We ran HSE on Ba2SrWO6 [R-3] (+0.5% uniaxial strain parallel to [0001]) and found that its calculated lowest direct bandgap is 4.454 eV.
When WN [P6_3/mmc] is calculated with r2SCAN+rVV10, the electronic DOS in a window of about ±0.2 eV centered on the Fermi energy is 0.375 states/eV per atom and the Fermi velocity averaged over the Fermi surface is 8.443 10⁵ m/s.
When MgCd2Zn3O6 [Cm] ((100) biaxial strain, ε = +1.2%) is calculated with GGA-PBEsol, the atomic volume is 13.3 Å³ per atom.
When HfSiC2 [P6_3mc] is calculated with GGA-PBE (remark: doubtful), the mean electronic dielectric constant ε∞ is 11.71 and the mean long-wavelength refractive index is 3.421.
When Na5LiSe6 [P-62m] (+0.8% uniaxial strain along [001]) is calculated with GGA-PBEsol, the electronic DOS in a window of about ±0.4 eV centered on the Fermi energy is 0.285 states/eV per atom, the ΔE vs. the undeformed cell is 0.160 meV atom⁻¹ and the σ (uniaxial, tension positive) is 0.292 GPa.
When Ga2AlP2Sb [P3m1] (on the lattice of Ga2AlAs2Sb) is calculated with GGA-PBE, the ⟨dNN⟩ is 2.488 Å and the mean distance between the phosphorus site and the 4 closest atoms is 2.504 Å.
We ran GW (G0W0 from PBE) on AlBN2 [P-4m2] and found that its calculated E_gap is 4.52 eV.
When BaAl2ZrO6 [I-42m] is calculated with SevenNet-0 (machine-learned potential), the atomic volume is 11.1 Å³ per atom.
When Li2SnPbI6 [P4/mmm] is calculated with GGA-PBE, the atomic volume is 50.2 Å³ per atom.
When Ta2MoN3 [P-6] is calculated with GGA-PBEsol, the mass density is 12.53 g/cc, the ⟨dNN⟩ is 2.061 Å, the unit-cell parameter a is 5.151 Å, the unit-cell edge length c is 2.882 Å and the mean distance between the molybdenum site and the 6 closest atoms is 2.145 Å.
When Mn3Co3Sn2 [P-4m2] (-0.8% biaxial strain in the (001) plane) is calculated with GGA-PBEsol, the unit-cell parameter a is 3.695 Å, the unit-cell edge length c is 7.763 Å, the mass density is 9.073 g/cc, the ⟨dNN⟩ is 2.613 Å, the minimum distance from Sn to its nearest neighbors is 2.613 Å and the maximum first-shell bond length around tin is 2.712 Å.
We ran PET-OMAD-S (machine-learned potential) on Cd2ZnSeTe2 [P3m1] ((0001) biaxial strain, ε = +1.5%) and found that its ΔE vs. the undeformed cell is 3.355 meV atom⁻¹ and its average in-plane stress (tensile positive) is 1.178 GPa.
We ran PET-OMat-S (machine-learned potential) on MnP-type PdGe [Pnma] and found that its atomic volume is 16.6 Å³ per atom. In the lab, it shows a volume of 15.75 Å³/atom (diffraction).
When RbAu [Pm-3m] (+2.25% biaxial strain in the (001) plane) is calculated with GGA-PBE, the ΔE vs. the undeformed cell is 2.595 meV atom⁻¹ and the average in-plane stress (tensile positive) is 0.521 GPa.
When orthorhombic SiS2 [Ibam] is calculated with GW (G0W0 from PBE), the calculated lowest direct bandgap is 4.862 eV.
We ran GGA-PBEsol on PbCl2 [Fm-3m] and found that its Poisson's ratio (Voigt–Reuss–Hill average) is 0.367, its polycrystalline longitudinal elastic wave velocity vl is 3.299 km/s, its transverse sound velocity vt of the polycrystalline aggregate is 1.513 km/s and its Debye temperature from elastic wave velocities is 167.9 K. In experiments on PbCl2 (orthorhombic, Pnma), the Poisson's ratio is 0.342 (single crystal, 298 K, isotropic Hill average from single-crystal elastic constants, Brillouin scattering), the longitudinal speed of sound is 2.698 km/s (single crystal, 298 K, isotropic Hill average from single-crystal elastic constants, Brillouin scattering), the transverse speed of sound is 1.323 km/s (single crystal, 298 K, isotropic Hill average from single-crystal elastic constants, Brillouin scattering) and the Debye temperature is 148.7 K (single crystal, 298 K, from elastic constants, isotropic Hill average from single-crystal elastic constants, Brillouin scattering).
When gamma-TiCu [P4/nmm] (+1.5% uniaxial strain parallel to [110]) is calculated with r²SCAN (remark: doubtful), the maximum first-shell bond length around titanium is 3.128 Å.
When NaMgMnF6 [C2/c] is calculated with PBE+U, the heat of formation is -3.16 eV per atom.
We ran DFT-LDA on ordered InBr0.5I0.5 [Cm] (+2% biaxial (001) strain at constant perpendicular cell length) (remark: doubtful) and found that its hole effective mass (harmonic mean over directions) is 0.223 m0.
We ran r²SCAN on ZrSSe [P3m1] (+1.2% uniaxial strain parallel to [11-20]) and found that its calculated lowest direct bandgap is 1.423 eV.
We ran LAK on ScPb2TaO6 [Pmm2] ((001) biaxial strain, ε = +0.5%) and found that its calculated E_gap is 3.17 eV.
When RuNi3Si8 [P4/mmm] is calculated with GFN1-xTB (tight binding), the lowest ω_opt(Γ) (< 0 if imaginary) is -103.8 cm-1.
When trigonal Te is calculated with PET-OMat-S+D3(BJ) (machine-learned potential) (remark: without LO-TO splitting), the ω_max(Γ) is 136 cm-1. Experiment gives Te (P3221) a highest zone-centre phonon of 142 cm⁻¹ (Raman).
We ran GGA-PBEsol on SnSi2CGe2 [I-4m2] (remark: without LO-TO splitting) and found that its ω_max(Γ) is 513 cm-1.